Ti5PdSb2 (C2/c), titanium-site hafnium (Hf(Ti)) (6-fold site), 1 out of 20 / r2SCAN+SOC / density of electronic states g(E) within roughly 0.4 eV on either side of the Fermi level: 1.110 states/eV per atom
Co4N (Pm-3m) / OFR2 / density of electronic states g(E) within roughly 0.4 eV on either side of the Fermi level: 1.062 states/eV per atom / spin polarization near EF: -73.23 % / maximum spin magnetic moment on a single atom: 2.004 Bohr magnetons; vs expt.: Co4N (Pm-3m): ordered moment 1.75 μB (film, for Co, 17 K, polarised neutron reflectivity at 0.5 T)
Sb3AsTe3 (C2/m), neutral tellurium vacancy (V(Te)) (site 1 of 3), calculated in a cell of 42 atoms / DFT-LDA / density of electronic states g(E) within roughly 0.4 eV on either side of the Fermi level: 0.238 states/eV per atom
Mg2NiAg (Fm-3m), silver-site copper (Cu(Ag)), 1 out of 8 / GGA-PBEsol / density of electronic states g(E) within roughly 0.4 eV on either side of the Fermi level: 0.422 states/eV per atom